r2SCAN meta-GGA gives SnGe (Pmna) a computed band gap of 0.0 eV.

optB88-vdW predicts that KRb₃Sr₄Bi₄ (I4mm) has a computed band gap of 0.7 eV.

HSE06 hybrid DFT gives Ti₂NiAg (P4/mmm) a computed band gap of 0.0 eV.

DFT (PBEsol) predicts that Ag3AsS2Te2 (C2) has a computed band gap of 0.3 eV.

HSE06 hybrid DFT predicts that BaMg₂PAs (P3m1) has a computed band gap of 1.7 eV.

HSE06 hybrid DFT predicts that Ca₄Mg₄Sn₃Ge (I4mm) has a computed band gap of 0.2 eV.

HSE06 hybrid DFT predicts that Ga₂Al₃N₅ (R3m) (pressurized to 6 GPa) has a computed band gap of 4.3 eV. When Ga2Al3N5 (alloy, P63mc) is measured, the band gap is 5.0 eV (film, 10 K, band-edge photoluminescence peak).

HSE06 hybrid DFT gives wurtzite MgTe (P6₃mc) a computed band gap of 3.3 eV. In experiments on it, the band gap is 3.49 eV (β, wurtzite, direct).

MN15 predicts that 4H-ZnS (biaxially strained by +3.6% in the (0001) plane, cell otherwise fixed) has a computed band gap of 4.5 eV. In the lab, unstrained ZnS (4H, P63mc) shows a band gap of 3.85 eV.

DD-RSH-CAM predicts that CuAu-type InGaP₂ has a computed band gap of 1.7 eV. In experiments on InGaP2 (phase not stated), the band gap is 1.8 eV.

HSE06 hybrid DFT gives Sn2SbAs5 (Fmm2) a computed band gap of 0.0 eV.

v2-sregTM predicts that La₂TiTe (R3̄m) (lattice parameters set to La₂IrTe values) has a computed band gap of 0.0 eV.

HSE06 hybrid DFT gives ZnTiO3 (Cmc21) (+3% uniaxial strain along [010]) a computed band gap of 3.8 eV. When unstrained ZnTiO3 (R-3) is measured, the band gap is 3.06 eV.

DFT (PBEsol) gives SrPdO₃ (P6₃22) a computed band gap of 1.6 eV.

r2SCAN0 gives Ga2AlN2P (Imm2) (+0.8% biaxial strain in the (001) plane) a computed band gap of 2.1 eV.

r2SCAN+rVV10 predicts that Ni₂InAuSn₂ (P4̄m2) has a computed band gap of 0.0 eV.

HSE06 hybrid DFT predicts that K₂YBiS₄ (P2/m) (+2.25% [100] uniaxial strain, lateral dimensions fixed) has a computed band gap of 2.8 eV.

r2SCAN meta-GGA predicts that Y₂ZrZn₃ (C2/m) has a computed band gap of 0.0 eV.

HSE06 hybrid DFT predicts that CaPdN (P4₂/mmc) has a computed band gap of 0.0 eV.

HSE06+D3(BJ) gives VMoSe₃Te (P3m1) (lattice parameters set to TaMoSe₃Te values) a computed band gap of 0.0 eV.

HSE06 hybrid DFT gives Ag₂CuPS₄ (I4̄) a computed band gap of 2.3 eV.

HSEsol predicts that Zr4AsC2S (P-6m2) (on the lattice of Zr4AsN2S) has a computed band gap of 0.0 eV.

DFT-LDA gives Co₂Al₂Si (C2/m) a computed band gap of 0.0 eV.

MS2 predicts that BeO (F-43m) (+2% biaxial strain in the (110) plane, other dimensions held) has a computed band gap of 7.2 eV. Measurements on unstrained BeO (P63mc) find a band gap of 10.4 eV.

DFT (PBEsol) predicts that Ca₃Ta₂O₈ (R3̄m) has a computed band gap of 4.1 eV.

BLYP predicts that CuAl₃P₂Te₂ (P4̄m2) has a computed band gap of 0.8 eV.

HSE06 hybrid DFT predicts that zinc blende CdS (uniaxial [110] strain of +1%) has a computed band gap of 1.9 eV. In experiments on unstrained CdS (sphalerite, F-43m), the band gap is 2.42 eV (298 K).

GW (G₀W₀@r2SCAN) gives PbHg₄Se₅ (Imm2) a computed band gap of 1.0 eV.

DFT-LDA predicts that AlBN₂ (P4̄m2) (pressurized to 2.5 GPa) has a computed band gap of 2.4 eV.

HSE12s predicts that LaFeGe (I4₁md) (remark: not the ground state) has a computed band gap of 0.0 eV.

DFT (PBEsol) predicts that In₄AlN₂Sb₃ (R3m) has a computed band gap of 0.0 eV.

HSE06 hybrid DFT predicts that Ba3P2O8 (R-3m) has a computed band gap of 7.0 eV.